Within SevenNet-0 (machine-learned potential), Ga3Ni2 (space group #164) is found to have a formation energy from the elements of -0.40 eV per atom.
β-GaS (space group P63/mmc) was studied in HSE06@PBE, where its calculated largest eigenvalue gap in the neighborhood of the Fermi level equals 2.244 eV and its calculated occupied-unoccupied gap equals 2.244 eV. Experimentally, it has a band gap of 2.5 eV.
The (11-20) surface of Hf3ZrN4 (space group R-3m) (6.4 Å film) was studied in PET-OMat-S (machine-learned potential), where its surface energy equals 2.25 J m⁻².
Within HSE06 hybrid DFT, a beta-Si3N4(0001) slab (t_film = 7.3 Å) is found to have a calculated minimum direct band gap of 3.215 eV. Experimentally, bulk Si3N4 (c (cubic), Fd-3m) has a band gap of 4.8 eV.
Within PET-MAD-S 1.6 (machine-learned potential), AgI (space group Fm-3m) is found to have an atomic volume of 29.2 Å³/atom. Experiment gives AgI (P6mm) a volume of 34.45 Å³/atom (diffraction).
ordered Al0.625In0.25Ga0.125As (space group #119) was studied in GFN1-xTB (tight binding), where its atomic volume equals 22.7 Å³/atom.
Ta2O5 (space group #65) was studied in PBE0@PBE, where its calculated energy band gap equals 4.65 eV. In the lab, Ta2O5 (phase not stated) shows a band gap of 3.9 eV.
HgPbSe2 (space group #160) was studied in rev-vdW-DF2, where its formation energy from the elements equals -0.15 eV per atom.
An I-for-Se substitution (next to 2 Sn and 1 Zr) in SnZrS2Se2 (space group #6) (1 in every 8 substituted) was studied in PBE+D3(BJ), where its cell length a equals 6.043 Å, its cell length b equals 3.715 Å, its c-axis length equals 6.613 Å, its average of the 3 shortest interatomic distances from the doping site equals 3.020 Å and its atomic volume change ΔΩ/Ω_0 equals 3.752 %.
half-Heusler SnCuMg was studied in DFT (PBE), where its D(E) averaged from about 0.4 eV below to about 0.4 eV above E_F equals 0.334 states/eV per atom.
Within PBE+D3(BJ), a 2D sheet of In6TeSSe4 (space group #8) (2-layer stack) (remark: doubtful) is found to have an IP of 5.46 eV.
Within WC, a ZrN(10-10) slab (space group #194) (t_film = 5.5 Å) (remark: doubtful: it includes the strain energy of another functional's geometry) is found to have a surface energy of 2.26 J m⁻².